ZrMoCN [P3m1] was studied in r²SCAN, where its DOS within ~0.2 eV of E_F equals 0.718 states/eV per atom and its mean carrier speed at the Fermi energy equals 2.976 10⁵ m/s.

In [Im-3m] was studied in GGA-PBE, where its DOS within ~0.2 eV of E_F equals 0.476 states/eV per atom and its mean carrier speed at the Fermi energy equals 14.48 10⁵ m/s.

rhombohedral Sb [R-3m] (+1% uniaxial deformation along [11-20], cell otherwise fixed) was studied in WC (remark: doubtful), where its DOS within ~0.2 eV of E_F equals 0.079 states/eV per atom.

As measured, unstrained YCo5 (P6/mmm) has an ordered moment of 1.77 μB (for Co, polarized neutron diffraction). Within GGA-PBEsol, CaCu5-type YCo5 (-2.25% uniaxial deformation along [0001], cell otherwise fixed) is found to have a DOS within ~0.2 eV of E_F of 1.601 states/eV per atom, an electron spin polarization in an energy window around E_F of -71.90 %, a maximum site-projected spin moment of 1.445 Bohr magnetons and a uniaxial stress (+ tensile, − compressive) of -7.542 GPa.